DFT results

Task: estimate the PET-MAD-S 1.6 (machine-learned potential) result for tetragonal TiWN (titanium tungsten nitride) (P4/nmm).
Answer: atomic volume 12.0 A^3/atom

Task: estimate the PBE result for trigonal intermetallic RuIr (P-3m1).
Answer: atomic volume 14.1 A^3/atom

Q: What does RPBE give for zinc-blende ZnO ((001) in-plane biaxial strain of +0.75%)?
A: The atomic volume is 12.8 A^3/atom.
Measurements on unstrained ZnO (P63mc) find a volume of 11.90 Å³/atom (293 K, diffraction).

Q: What does LDA give for C54 TiSi2 (Fddd) (uniaxially strained by +1.5% along [010])?
A: The atomic volume is 13.7 A^3/atom.
As measured, unstrained TiSi2 (Fddd) has a volume of 14.14 Å³/atom (diffraction).

Task: estimate the rev-vdW-DF2 result for B2 AlRh (external pressure of 3 GPa).
Answer: atomic volume 13.3 A^3/atom

Q: What does r²SCAN give for wurtzite CdSe?
A: The atomic volume is 28.9 A^3/atom.
In experiments on it, the volume is 28.05 Å³/atom (diffraction).

Q: What does PET-MAD-S 1.6 (machine-learned potential) give for Nb2TaCN2 (P3m1)?
A: The atomic volume is 11.1 A^3/atom.

Task: estimate the GFN1-xTB (tight binding) result for zinc-blende AlP (F-43m) (external pressure of 8 GPa).
Answer: atomic volume 19.6 A^3/atom